First-principles data

PBE+U predicts that CrCl3 (C2/m) has a net magnetization of 0.75 μ_B/atom. Experiment gives CrCl3 (R-3) a saturation moment per atom of 0.72 μB (in a saturating field, magnetometry). r2SCAN+D4 gives L12 ScRh3 a net magnetization of 0.00 μ_B/atom. r2SCAN+D3 predicts that CsCl-type LuIr has a net magnetization of 0.00 μ_B/atom. PBE+D3 predicts that marcasite-type FeSe2 has a net magnetization of 0.00 μ_B/atom. optB86b-vdW predicts that EuO (#225) has a net magnetization of 3.46 μ_B/atom. Measurements on it find a saturation moment per atom of 3.35 μB (NaCl type, 0 K). vdW-DF-cx predicts that EuIrGe3 (#107) (remark: in its own antiferromagnetic order) has a net magnetization of 0.00 μ_B/atom. Experimentally, EuIrGe3 (I4mm) has a saturation moment per atom of 1.4 μB (single crystal, in a saturating field, high-field magnetization). PBE+D3 predicts that PrRu4P12 (Im-3) (remark: 4f moments left out) has a net magnetization of 0.00 μ_B/atom. vdW-DF-cx gives orthorhombic Cr7C3 a net magnetization of 0.00 μ_B/atom. vdW-DF3-opt2 predicts that Cr2(SO4)3 (#148) (remark: in its own antiferromagnetic order) has a net magnetization of 0.00 μ_B/atom. DFT-PBEsol predicts that B2 ZrCo has a net magnetization of 0.00 μ_B/atom. B3LYP predicts that MnGeAs2 (I-42d) (remark: in its own antiferromagnetic order) has a net magnetization of 0.00 μ_B/atom. PBE0 predicts that LaFe4Sb12 (#204) (remark: in its own antiferromagnetic order) has a net magnetization of 0.00 μ_B/atom.